{"formula": "NbSiC2", "sg": "P63mc", "xc": "r2SCAN meta-GGA", "density of states N(E) averaged over approximately EF ± 0.4 eV [states/eV per atom]": 0.325}
{"formula": "LiAgIn2Se4", "sg": "I-4", "xc": "PET-OMat-S (machine-learned potential)", "remark": "without LO-TO splitting", "ω_max(Γ) [cm^-1]": 308}
{"formula": "TiWO5", "sg": "Amm2", "xc": "DFT (PBEsol)", "lattice parameter a [Å]": 3.760, "b lattice parameter [Å]": 3.801, "cell length c [Å]": 12.67, "volumetric mass density [g/cc]": 5.715, "avg. NN distance rNN [Å]": 1.883, "d_min(O–first shell) [Å]": 1.815}
{"formula": "WNbO4", "sg": "Cmmm", "xc": "SCAN", "density of states N(E) averaged over approximately EF ± 0.2 eV [states/eV per atom]": 0.462}
{"formula": "ordered Sn0.5Ge0.25Si0.25O2", "sg": "C2", "case": "(100) plane strained biaxially by -0.75%", "xc": "DFT (PBEsol)", "maximum first-shell O–neighbour separation r_max [Å]": 1.966, "out-of-plane strain normal to (100) [%]": 0.777}
{"formula": "MgRuP2", "sg": "R3m", "xc": "PET-OMat-S (machine-learned potential)", "cell volume per atom [Å^3/atom]": 20.8}
{"formula": "Cu", "sg": "Fm-3m", "xc": "DFT (PBE)", "C44 [GPa]": 77.97, "Hill-averaged Poisson ratio": 0.338, "speed of sound (longitudinal, polycrystalline) [km/s]": 4.832, "aggregate shear-wave velocity VS [km/s]": 2.390, "Debye temperature (elastic) [K]": 348.7, "measured": "C44 75.4 GPa (at room temperature, by averaging published measurements, on single crystals), Poisson's ratio 0.34 (fcc, 298 K), longitudinal speed of sound 5.01 km/s (298 K), transverse speed of sound 2.33 km/s (polycrystal), Debye temperature 315 K (3-layer polytype, calorimetric, Debye curve matched to heat capacity at half of 3R)"}
{"formula": "ZrMoN2", "sg": "P-3m1", "case": "P-3m1 order with 8% unlike pairs", "xc": "PET-OMAD-S (machine-learned potential)", "bulk elastic modulus [GPa]": 280}